Computed values

DFT-PBEsol run on FeNiF4 (010) surface (Cmmm, orthorhombic), d_slab = 6.7 Å finished: electron work function = 5.46 eV
DFT (LDA) run on TiRe, (010)-oriented film, roughly 9 Å in thickness, corresponding to a {110} face of the cubic parent finished: electron work function = 5.03 eV
WC run on ordered Mg0.8Zn0.2O (100) surface (C2/m, monoclinic), d_slab = 17.2 Å finished: electron affinity = 3.76 eV
DFT-PBE run on Ta6C2N (P312, trigonal), neutral native N interstitial, 27-atom supercell, elemental reference states finished: ΔEf = -0.41 eV
DFT-r2SCAN run on LuRu2Si2 (100) surface (I4/mmm, tetragonal), d_slab = 8.3 Å finished: electron work function = 4.54 eV
DFT-r2SCAN run on wurtzite InN (P63mc), O substituting for N, 1 in 18 finished: lattice parameter a = 3.557 Å, cell parameter along the c axis = 5.745 Å, avg. dopant–NN distance (4 neighbors) = 2.237 Å, atomic volume change ΔΩ/Ω0 = 0.631 %
DFT-PBE run on pyrite-type PdSe2 (001) surface, d_slab = 12.5 Å finished: electron work function = 4.93 eV; vs experiment: PdSe2 (puckered pentagonal layered, Pbca): work function = 4.88 eV (film, 20 layers, Kelvin probe force microscopy)
PBEsol+SOC run on t-Te (10-11) surface, d_slab = 9.5 Å finished: E_vac − E_VBM = 4.49 eV; vs experiment: Te (P3121): ionisation energy = 4.9 eV (photoemission threshold)
PBE+D4 run on alpha′-Ag3In (Pm-3m) (remark: doubtful) finished: density of states N(E) averaged over approximately EF ± 0.4 eV = 0.340 states/eV per atom
DFT-PBE run on TiSi (Cmmm, orthorhombic) finished: lattice parameter a = 3.639 Å, unit cell dimension b = 4.199 Å, cell parameter along the c axis = 3.817 Å, density ρ = 4.325 g/cc, mean nearest-neighbour distance = 2.637 Å, average distance between Ti and its 12 nearest neighbours = 2.751 Å; vs experiment: TiSi (Pnma): density = 4.21 g/cm³ (X-ray)
DFT (LDA) run on SnGe2Si3N8 (C2, monoclinic), neutral Ge vacancy, 28 atoms/cell finished: theoretical widest band gap in the vicinity of the Fermi level = 1.585 eV, theoretical energy separation between the highest filled and lowest empty states = 0.000 eV
RPBE run on ScGaAlN3 (Imm2), (010) surface, 4.3 Å film finished: E_vac − E_VBM = 4.21 eV
vdW-DF-C09 run on NbWS4 (P-6m2, hexagonal), neutral Nb vacancy, 24 atoms/cell finished: density of states N(E) averaged over approximately EF ± 0.4 eV = 0.266 states/eV per atom
DFT-r2SCAN run on HfZrTi2N4 (I-4m2, tetragonal), neutral Ti vacancy (site 2 of 2), 32 atoms/cell finished: density of states N(E) averaged over approximately EF ± 0.4 eV = 0.359 states/eV per atom
PBE0@PBE run on Hg2Zn3S5 (Cm) finished: theoretical widest band gap in the vicinity of the Fermi level = 1.968 eV, theoretical energy separation between the highest filled and lowest empty states = 1.968 eV
DFT-PBE run on GeSiO4 (P-421m), (100) surface, 8.7 Å film finished: γ_surf = 0.85 J m⁻²
MACE-MPA-0 (machine-learned potential) run on Ag, neutral interstitial O atom, 27-atom supercell, elemental reference states finished: ΔEf = 0.28 eV
PBE+D3(BJ) run on TaSn3Se8 (P2/m, monoclinic), 2D slab, layer count 1 finished: density of states N(E) averaged over approximately EF ± 0.2 eV = 0.158 states/eV per atom
DFT-PBE run on Li2AgP (P63/mmc, hexagonal), Zn-on-Ag substitution, 1 of 6 replaced finished: density of states N(E) averaged over approximately EF ± 0.4 eV = 0.102 states/eV per atom
DFT-r2SCAN run on Re2C (P63/mmc, hexagonal), Ag-on-Re substitution, 6.25% Ag substitution finished: density of states N(E) averaged over approximately EF ± 0.4 eV = 0.343 states/eV per atom
PBE+D3(BJ) run on CuSnO2 (P4mm, tetragonal) finished: atomic volume = 15.1 Å3/atom
DFT-PBEsol run on ordered BaSi0.5Ge1.5 (Imm2, orthorhombic) finished: density of states N(E) averaged over approximately EF ± 0.4 eV = 0.358 states/eV per atom, enthalpy of mixing ΔH_mix from the I41/amd end members BaGe2 and BaSi2 = 5.635 meV/atom
DFT-PBE run on ordered AlP0.5Sb0.5 (Cm, monoclinic) finished: GH = 35.68 GPa, Hill Young's modulus EH = 89.64 GPa
DFT-PBEsol run on MoCoAl10 (R-3, rhombohedral) finished: density of states N(E) averaged over approximately EF ± 0.4 eV = 0.484 states/eV per atom
DFT (LDA) run on Y2CO (R-3m, rhombohedral), N-on-O substitution, 1 of 7 replaced finished: density of states N(E) averaged over approximately EF ± 0.4 eV = 0.246 states/eV per atom
PW91 run on ZrO2 (P42/nmc), (100) surface, 10.8 Å film finished: E_vac − E_VBM = 5.71 eV
HSE06@PBE run on MgZnSe2, (11-20) film, about 8 Å thick, with Te for the outermost Se finished: theoretical bandgap = 3.28 eV
PET-OMat-S (machine-learned potential) run on Au3In (Pmmn, orthorhombic) finished: E_f = -0.14 eV per atom
DFT-PBEsol run on Sc3B5As8 (Pm, monoclinic) finished: density of states N(E) averaged over approximately EF ± 0.4 eV = 0.275 states/eV per atom
PBE+D3(BJ) run on AuIn2Sb2 (P2/c, monoclinic) finished: density of states N(E) averaged over approximately EF ± 0.2 eV = 0.363 states/eV per atom
DFT-PBEsol run on ordered W0.6Mo0.4 (010) surface (Fmmm, orthorhombic), d_slab = 8.9 Å finished: γ_surf = 3.38 J m⁻²
MACE-MPA-0 (machine-learned potential) run on BeTeO4 (I-4, tetragonal), In-on-Be substitution, 1 of 5 replaced finished: substitutional energy = 2.10 eV